Computed values

formula  symmetry  system  theory  remark  mean electron effective mass [m_e]  experiment
Hf2TiSiO8  I-4m2  +1.2% shear strain between [110] and [001]  LAK  -  1.80  -
1T-HfS₂  -  +2% strain along the [11̄00] axis, no transverse cell relaxation  GLLB-SC  -  0.64  -
GeSiO4  Cmmm  on the lattice of SnSiO4  DFT (PBEsol)  -  0.17  -
NaBiS2  I41/amd  +2% biaxial strain in the (001) plane  DFT (PBEsol)  -  0.15  -
ZnSiSe₃  #8  -  rVV10  doubtful  0.35  -
cubic SrTiO3  Pm-3m  -  DFT (PBEsol)  -  0.55  electron mass 1.8 mₑ (roughly, a density-of-states mass, at light doping, below 9 K, from the electronic specific heat, on Nb-doped single crystals)
HfSSe  R3m  +2% uniaxial strain along [1-100], other dimensions held  PBE+D3(BJ)  -  0.28  -
Ge5SiN8  R-3m  +1.5% biaxial strain in the (0001) plane  DFT (PBE)  -  0.21  -
ordered Sn₀.₅Si₀.₅O₂  #186  -  DFT (PBEsol)  -  0.47  -
AuInO₃  #15  (010)-plane biaxial strain: -2%  DFT (PBE)  -  1.02  -
CuBiF₄  #166  -  DFT (LDA)  -  0.91  -
β-Zn₂V₂O₇  #12  -  PBE+U  -  1.37  -